Calculated properties

Q: What does GGA-PBEsol give for orthorhombic TiHf2NbO8 [Cmm2]?
A: The ΔEf is -3.20 eV/atom.

Q: What does MACE-MPA-0 (machine-learned potential) give for trigonal GaYSb2 [P3m1]?
A: The ΔEf is -0.28 eV/atom.

Task: estimate the r²SCAN result for orthorhombic Ru4Rh2CoNiAl8 [Cmmm] (remark: doubtful: it includes the strain energy of another functional's geometry).
Answer: ΔEf -0.83 eV/atom

Task: estimate the PET-OMAD-S (machine-learned potential) result for orthorhombic Ta2NbN3 [Imm2] (Imm2 configuration, 42% heteroatomic pairs).
Answer: ΔEf -1.36 eV/atom

Task: estimate the vdW-DF2 result for Ca2BiTaO6 [P4/mmm] (remark: doubtful: it includes the strain energy of another functional's geometry).
Answer: ΔEf -2.50 eV/atom

Q: What does MACE-MPA-0 (machine-learned potential) give for trigonal AlSb2PTe5 [P-3m1] (P-3m1 configuration, 33% heteroatomic pairs) (remark: doubtful: it includes the strain energy of another functional's geometry)?
A: The ΔEf is -0.06 eV/atom.

Task: estimate the MACE-MPA-0 (machine-learned potential) result for cubic KBaZrNbO6 [F-43m].
Answer: ΔEf -3.00 eV/atom

Q: What does LDA give for tetragonal W4Ag [I4/mmm] (remark: doubtful: it includes the strain energy of another functional's geometry)?
A: The ΔEf is 0.44 eV/atom.

Q: What does rev-vdW-DF2 give for orthorhombic Ge2SSe [Amm2]?
A: The ΔEf is -0.26 eV/atom.

Q: What does LDA give for tetragonal Hg5Se4Te [I-4m2] (remark: doubtful: it includes the strain energy of another functional's geometry)?
A: The ΔEf is -0.17 eV/atom.

Task: estimate the revTPSS result for tetragonal MgZnO2 [P-4m2] (remark: doubtful: it includes the strain energy of another functional's geometry).
Answer: ΔEf -2.01 eV/atom

Task: estimate the r²SCAN result for monoclinic K2SnGeCl6 [Pm].
Answer: ΔEf -1.53 eV/atom

Task: estimate the rSCAN result for orthorhombic In2O3 [Pbcn] (remark: doubtful: it includes the strain energy of another functional's geometry).
Answer: ΔEf -1.85 eV/atom
Experimentally, In2O3 (Ia-3) has a formation enthalpy of -923 kJ/mol.

Q: What does SevenNet-l3i5 (machine-learned potential) give for A15 Mo3Ga?
A: The ΔEf is -0.20 eV/atom.
As measured, it has a formation enthalpy of -66.4 kJ/mol (powder, high-temperature direct synthesis calorimetry).

Task: estimate the PBE+D3(BJ) result for trigonal WMoSe3Te [P3m1].
Answer: ΔEf -0.48 eV/atom

Q: What does TPSS give for SnH4 [Cmcm] (remark: doubtful: it includes the strain energy of another functional's geometry)?
A: The ΔEf is 0.21 eV/atom.